| crystal | symmetry | case | functional | result | lab value |
|---|---|---|---|---|---|
| CoPtRu2Al4 | P4mm, No. 99 | - | MS0 | electronic DOS in a window of about ±0.2 eV centered on the Fermi energy 0.417 states/eV per atom | - |
| Sn2Ta2O7 | C2/m | +1% biaxial strain in the (001) plane | hybrid DFT (HSE06) | calculated band-gap energy 2.68 eV | - |
| Zr2I5Br | Amm2, No. 38 | at the lattice parameters of Zr2I5Cl | r2SCAN+D3(BJ) | average distance from each atom to its closest neighbor 2.832 Å; mean distance between the bromine site and the 2 closest atoms 2.693 Å | - |
| KCdCO3H | P-6m2 | - | vdW-DF-cx | electron band mass 0.34 m_e | - |
| bismuth nickel oxide | Imma, No. 74 | - | OFR2 | electronic DOS in a window of about ±0.2 eV centered on the Fermi energy 0.207 states/eV per atom; spin polarization near the Fermi level 44.24 %; largest on-site spin moment 0.790 μB; energy relative to the R-3c phase -12.86 meV/atom | BiNiO3 (P-1): ordered moment = 1.76 μB (for Ni, 5 K, neutron powder diffraction) |
| dilithium cyanamide | I4/mmm, No. 139 | biaxially strained by +1% in the (001) plane, cell otherwise fixed | optB88-vdW | hole effective mass (harmonic mean over directions) 1.158 m_e; ΔE vs. the undeformed cell 0.667 meV/atom; avg. in-plane stress (+ = tension) 0.885 GPa | - |
| InO | P41212 | - | hybrid DFT (HSE06) | V/N 22.0 Å³ per atom | - |
| Cd3Zn2Te4Se | Cm, No. 8 | - | vdW-DF | calculated E_g^dir 0.753 eV | - |
| Ti3TaAl2C2 | P-3m1, No. 164 | - | vdW-DF2 | V/N 14.7 Å³ per atom | - |
| Sc4SiGe3 | Cm, No. 8 | - | DFT (PBEsol) | electronic DOS in a window of about ±0.2 eV centered on the Fermi energy 0.502 states/eV per atom; modulus of rigidity (Hill average) 66.52 GPa; Young's modulus (Voigt–Reuss–Hill average) 163.6 GPa; ν (Hill average) 0.230; polycrystalline longitudinal sound velocity 6.269 km s⁻¹; transverse sound velocity v_t of the polycrystalline aggregate 3.714 km s⁻¹ | - |
| SrBi2S4 | R-3m, No. 166 | - | rev-vdW-DF2 | modulus of rigidity (Hill average) 23.31 GPa; Young's modulus (Voigt–Reuss–Hill average) 57.89 GPa; C11 88.24 GPa; C12 25.13 GPa; C13 22.45 GPa | - |
| Ta5WMn4 | P4/mmm, No. 123 | - | SevenNet-l3i5 (machine-learned potential) | V/N 15.1 Å³ per atom | - |
| PtNi3Al4 | Im-3m, No. 229 | - | WC | electronic DOS in a window of about ±0.2 eV centered on the Fermi energy 0.396 states/eV per atom | - |
| tristrontium aluminate | I4/mmm, No. 139 | - | rigid-ion Morse (force field) | modulus of rigidity (Hill average) 35.82 GPa; Young's modulus (Voigt–Reuss–Hill average) 97.72 GPa; C11 157.9 GPa; C12 154.1 GPa; C13 64.43 GPa; C33 202.2 GPa | - |
| SiSn | Pm-3m, No. 221 | - | GFN1-xTB (tight binding) | energy relative to the P3m1 phase -210.3 meV/atom | - |
| K2UO4 | I4/mmm | - | MACE-MPA-0 (machine-learned potential) | V/N 18.4 Å³ per atom | volume = 17.62 Å³/atom (diffraction) |